DFT results

HfTe<sub>3</sub> (space group P2<sub>1</sub>/m) | r2SCAN+D3(BJ) | lattice constant a 5.880 Å | lattice constant b 3.912 Å | lattice constant c 10.18 Å; vs measured: a = 5.88, b = 3.9, c = 10.063 Å (monoclinic ZrSe3-type, 295 K, powder XRD, on the paper's own axes)
In<sub>3</sub>NP<sub>2</sub> (space group P3m1), +0.8% biaxial strain in the (0001) plane ({111} of the parent cubic lattice) | PBEsol+D3(BJ) | computed gap between filled and empty levels 0.000 eV
La<sub>4</sub>CSe<sub>3</sub> (space group P2/c), neutral vacancy on the La sublattice (VLa) (next to 2 C and 4 Se), 32-atom supercell, elemental reference states | PET-OMat-S (machine-learned potential) | defect formation energy 2.68 eV
SnGe<sub>6</sub>Se<sub>3</sub>Te<sub>4</sub> (space group Cm), neutral vacancy on the Se sublattice (VSe) (site 1 of 3), 42-atom supercell, elemental reference states | HSE06 (remark: doubtful: it includes the strain energy of another functional's geometry) | defect formation energy 2.90 eV
RbCaCl<sub>3</sub>(100) surface (space group I4/mcm), film thickness 3.7 Å | GGA-PBEsol | electron affinity 2.12 eV
Nb<sub>3</sub>MoAl<sub>2</sub>C<sub>2</sub> (space group P3m1) | GGA-PBEsol | elastic constant C33 307.3 GPa | elastic constant C44 150.8 GPa | Poisson's ratio (Hill average) 0.230 | longitudinal speed of sound in a polycrystal 7.289 km/s | transverse speed of sound in a polycrystal 4.316 km/s | elastic Debye temperature 590.5 K
SrPd<sub>4</sub>Si<sub>4</sub>, slab model of the (100) surface, film thickness ~8 Å, plane indexed on the ordered lattice | HSE12s+SOC | computed band gap 0.00 eV
SrCaMg4Pt2 (space group Pm) | optPBE-vdW | density of states within about 0.4 eV of the Fermi level 0.524 states/eV per atom
MgY<sub>5</sub>Sc<sub>4</sub> (space group P4/mmm), neutral vacancy on the Y sublattice (VY) (site 3 of 3), 40-atom supercell, elemental reference states | GGA-PBEsol | defect formation energy 1.94 eV
NaMoIn<sub>2</sub>F<sub>6</sub> (space group P4/mmm) | N12 | computed band gap 0.57 eV
LaMnFeSi2 (space group I-4m2), (100) surface, 5.9 Å film | HSE06 | density of states within about 0.2 eV of the Fermi level 0.395 states/eV per atom | spin polarisation near the Fermi level 28.29 % | largest spin moment on one atom 3.977 μB
YGeBi(001) surface (space group Cmcm), film thickness 6.2 Å | r2SCAN+rVV10+SOC (remark: doubtful: it includes the strain energy of another functional's geometry) | surface energy 0.96 J/m2
Ru<sub>2</sub>B<sub>3</sub> (space group P6<sub>3</sub>/mmc), Sc incorporated on the Ru sublattice (ScRu), 1 out of 16 | optB86b-vdW | density of states within about 0.4 eV of the Fermi level 0.247 states/eV per atom
Pt<sub>8</sub>Au (space group I4/mmm), neutral vacancy on the Pt sublattice (VPt) (next to 2 Au and 10 Pt), 27-atom supercell, Pt-rich conditions | GGA-PBEsol | defect formation energy 0.87 eV
TaAlB (space group Cmcm), (100) surface, 9.9 Å film | r²SCAN | surface energy 3.04 J/m2
MnAu<sub>3</sub>(0001) surface (space group P6<sub>3</sub>/mmc), film thickness 9.4 Å | HSE06 (remark: not the ground state) | largest spin moment on one atom 4.656 μB
Pb8SSe6Te (space group Cmmm), P substituting for Se (site 2 of 2), 1 in 12 | r²SCAN | substitution energy 2.00 eV
TiCrAlC (space group P-6m2) | HISS | density of states within about 0.4 eV of the Fermi level 0.447 states/eV per atom
RuGeSi (space group P4/nmm), (001) surface, 5.4 Å film | GGA-PBEsol | surface energy 1.25 J/m2
NbNi<sub>2</sub>Al (space group P4/mmm), Au incorporated on the Ni sublattice (AuNi), 25% Au-doped | r²SCAN | density of states within about 0.4 eV of the Fermi level 0.706 states/eV per atom
Zr<sub>4</sub>TiIn<sub>3</sub> (space group I4/mmm) | HSE03 | density of states within about 0.2 eV of the Fermi level 0.827 states/eV per atom
FeZrBr<sub>6</sub> (space group C2/m), Cu incorporated on the Fe sublattice (CuFe), 1 out of 4 | r2SCAN+rVV10 (remark: doubtful: it includes the strain energy of another functional's geometry) | substitution energy 1.44 eV
Zr<sub>4</sub>AlAs (space group P4/mcc) | HSE06 | computed band gap 0.00 eV
Sr2Ni2Sn2N (space group C2/m), (010) surface, 8.3 Å film | r2SCAN+rVV10 | density of states within about 0.2 eV of the Fermi level 0.649 states/eV per atom